indium monotelluride-II, [110] axis strained uniaxially by -1% by HSE03 => calculated band-gap energy 0.00 eV; vs expt.: unstrained InTe (tetragonal TlSe-type, I4/mcm): band gap = 0.4 eV (77 K, scanning tunnelling spectroscopy)